Simulation summary

## CsMgP (space group P4/nmm)
r²SCAN results
optical dielectric constant calculated with r2SCAN: 5.90

## cubic ZnSO4 (space group P-43n)
r²SCAN results
optical dielectric constant calculated with r2SCAN: 2.02

## defect chalcopyrite ZnIn2Se4
r²SCAN results
optical dielectric constant calculated with r2SCAN: 6.88
observed: ZnIn2Se4 (I-4): electronic permittivity = 6.84 (film, nanostructure, transmittance and reflectance)

## monoclinic BeCO3 (space group Cc)
r²SCAN results
optical dielectric constant calculated with r2SCAN: 2.32

## rhombohedral PbSnF6 (space group R-3)
r²SCAN results
optical dielectric constant calculated with r2SCAN: 2.82

## wurtz-stannite Cu2ZnSiS4
r²SCAN results
optical dielectric constant calculated with r2SCAN: 6.65

## orthorhombic CsHgOBr (space group Cmcm)
r²SCAN results
optical dielectric constant calculated with r2SCAN: 3.51

## orthorhombic GeS (space group Pnma)
r²SCAN results
optical dielectric constant calculated with r2SCAN: 10.64
observed: electronic permittivity = 14.8 (along c)

## tetragonal SrBe2N2 (space group I4/mcm)
r²SCAN results
optical dielectric constant calculated with r2SCAN: 4.66

## monoclinic SrSeO3 (space group P21/m)
r²SCAN results
optical dielectric constant calculated with r2SCAN: 3.29

## tetragonal Li4BaTe3 (space group P4/mmm)
r²SCAN results
optical dielectric constant calculated with r2SCAN: 5.48

## hexagonal Rb4Sr(O2)3 (space group P-6)
r²SCAN results
optical dielectric constant calculated with r2SCAN: 2.56

## hexagonal RbCdAs (space group P63/mmc)
r²SCAN results
optical dielectric constant calculated with r2SCAN: 12.56

## ZnTe (space group F-43m)
r²SCAN results
optical dielectric constant calculated with r2SCAN: 7.82
observed: electronic permittivity = 7.3 (cubic, 300 K)

## triclinic Ba2LuF7 (space group P-1)
r²SCAN results
optical dielectric constant calculated with r2SCAN: 2.36

## monoclinic K2BaHfO4 (space group P2/c)
r²SCAN results
optical dielectric constant calculated with r2SCAN: 3.38

## orthorhombic Ba(BrO3)2 (space group Fdd2)
r²SCAN results
optical dielectric constant calculated with r2SCAN: 2.78

## rhombohedral CsPF6 (space group R-3)
r²SCAN results
optical dielectric constant calculated with r2SCAN: 1.92

## cubic Ca3Al2Si3O12 (space group Ia-3d)
r²SCAN results
optical dielectric constant calculated with r2SCAN: 3.05

## monoclinic NaGeB3 (space group Cm)
r²SCAN results
optical dielectric constant calculated with r2SCAN: 7.64

## monoclinic ordered In0.75Ga0.25S (space group Cm)
r²SCAN results
optical dielectric constant calculated with r2SCAN: 5.82

## triclinic Li3Cu3V2O8 (space group P1)
r²SCAN results
optical dielectric constant calculated with r2SCAN: 6.37

## tetragonal KBiTi2O6 (space group P4mm)
r²SCAN results
optical dielectric constant calculated with r2SCAN: 6.58

## hexagonal LuCuO2 (space group P63/mmc)
r²SCAN results
optical dielectric constant calculated with r2SCAN: 4.80